compound, space group, system, theory, remark, result, experiment
AgIn2PSe2, "I-4m2, No. 119", -, PET-OMat-S (machine-learned potential), -, "lowest zone-centre optic mode frequency (negative when imaginary) 36.59 cm-1; Tr(κL)/3 at 300 K 2.045 W/m·K; κph(300 K) perpendicular to the c axis 2.434 W/m·K; lattice thermal conductivity κL along c at 300 K 1.268 W/m·K; mean phonon thermal conductivity κph at 300 K, excluding phonon-isotope scattering 2.054 W/m·K", -
MgCd2ZnS4, "R3m, No. 160", -, GAM, -, lowest zone-centre optic mode frequency (negative when imaginary) 38.57 cm-1, -
γ′-Ni3Al, -, (001) in-plane biaxial strain of +0.8%, EAM (force field), -, lowest zone-centre optic mode frequency (negative when imaginary) 213.2 cm-1, -
HfNbMo2, "P4/mmm, No. 123", -, GGA-PBEsol, -, lowest zone-centre optic mode frequency (negative when imaginary) 106.2 cm-1; phonon contribution to the basal-plane electrical resistivity at 300 K 11.91 micro-ohm cm; c-axis resistivity due to electron-phonon scattering at 300 K 12.05 micro-ohm cm; λe-ph 0.619; electron mean free path at 300 K 5.634 nm, -
Cu2SnSiO6, "Pmm2, No. 25", -, PET-OMat-S (machine-learned potential), not the ground state, lowest zone-centre optic mode frequency (negative when imaginary) 26.55 cm-1, -
Au2AgZn, "P4/mmm, No. 123", at 12 GPa, HSE, -, lowest zone-centre optic mode frequency (negative when imaginary) 77.54 cm-1, -
w-BN, P63mc, +1% biaxial strain in the (11-20) plane, r²SCAN, -, "lowest zone-centre optic mode frequency (negative when imaginary) 482.7 cm-1; Tr(κL)/3 at 300 K 586.1 W/m·K; κph(300 K) perpendicular to the c axis 602.1 W/m·K; lattice thermal conductivity κL along c at 300 K 554.0 W/m·K; mean phonon thermal conductivity κph at 300 K, excluding phonon-isotope scattering 1160 W/m·K", "unstrained BN (P63/mmc): thermal conductivity 3.3 W/(m K) (along c, 295 K, thermoreflectance); unstrained BN (cubic, F-43m): thermal conductivity 6 W/(cm K) (300 K); unstrained BN (h-BN, P63/mmc): thermal conductivity 602 W/(m K) (in the basal plane, 298 K, trilayer, uncertainty 247)"
TiNbTa4, "F-43m, No. 216", -, r²SCAN, -, lowest zone-centre optic mode frequency (negative when imaginary) 46.97 cm-1, -
Co2NbSi2, "I4/mmm, No. 139", (100) in-plane biaxial strain of +1.6%, SevenNet-l3i5 (machine-learned potential), -, lowest zone-centre optic mode frequency (negative when imaginary) 155.4 cm-1, -
In2Al4AsSb5, "P3m1, No. 156", lattice parameters set to Ga2Al4AsSb5 values, GGA-PBEsol, -, lowest zone-centre optic mode frequency (negative when imaginary) 21.54 cm-1, -
Mg2HgZn2Se5, "I-4m2, No. 119", at 1 GPa, r²SCAN, -, lowest zone-centre optic mode frequency (negative when imaginary) 24.37 cm-1; mean electronic dielectric constant ε∞ 6.039; direction-averaged n(0) 2.457, -
PbCd3Se2Te2, "Cm, No. 8", lattice parameters set to PbGe3Se2Te2 values, GGA-PBEsol, -, lowest zone-centre optic mode frequency (negative when imaginary) 46.68 cm-1, -